First-principles data

| formula | space group | system | theory | remark | result | experiment |
|---|---|---|---|---|---|---|
| monocalcium aluminate (CaAl2O4) | No. 11 | Na_Ca center, 1 out of 4 | WC | doubtful: it includes the strain energy of another functional's geometry | substitutional energy 4.89 eV | - |
| Co9Se8 | No. 139 | - | r2SCAN | - | electronic DOS in a window of about ±0.4 eV centered on the Fermi energy 0.535 states/eV per atom | - |
| Mg2Zn3S4Te | No. 160 | - | N12 | - | orientationally averaged effective hole mass (harmonic average) 0.395 m_0 | - |
| Ti6C5 | C2/m | (110) surface, 13.1 Å film | HSE06 | - | electronic DOS in a window of about ±0.2 eV centered on the Fermi energy 0.320 states/eV per atom | - |
| B1 aluminum nitride | - | Se_Al center, 1 out of 27 | PBEsol | - | theoretical width of the largest electronic gap close to E_F 3.210 eV; theoretical HOMO-LUMO gap 0.000 eV | undoped AlN (wurtzite, P63mc): band gap = 6.2 eV (298 K) |
| aluminum vanadate (AlVO4) | No. 13 | - | HSE06 | - | theoretical width of the largest electronic gap close to E_F 2.918 eV; theoretical HOMO-LUMO gap 2.918 eV | - |
| indium antimonide-IV | No. 63 | Na_In center (site 1 of 2), 1 out of 12 | PET-OMAD-S (machine-learned potential) | - | substitutional energy -0.16 eV | - |
| Sb6S4Se2Te3 | - | neutral Sb_S center (site 3 of 4) in a sheet, 30-atom simulation cell | PBEsol | - | thickness between the outermost atoms 7.190 Å; average outward breathing displacement of the defect's nearest neighbours -0.044 Å; largest atomic shift in the host crystal 0.120 Å | - |
| β-nickel oxalate | - | - | r2SCAN | not the ground state | a-axis lattice constant 5.293 Å; lattice parameter b 4.966 Å; unit-cell parameter c 5.995 Å | b = 5.168 Å (X-ray powder diffraction refinement, on the paper's own axes) |
| MnFe2Ni5 | No. 12 | Re_Mn center, 1 out of 4 | r2SCAN | - | electronic DOS in a window of about ±0.4 eV centered on the Fermi energy 0.668 states/eV per atom; degree of spin polarisation around E_F -40.82 %; total spin moment per cell 48.18 μ_B; max. atomic spin moment m_s 3.767 μ_B | - |
| BaMg5Al2 | Immm | Sr substituting for Ba, 12.5% Sr | r2SCAN | - | electronic DOS in a window of about ±0.4 eV centered on the Fermi energy 0.390 states/eV per atom | - |
| Hf4CuZn | No. 124 | - | PET-OMat-S (machine-learned potential) | - | K_0 106 GPa | - |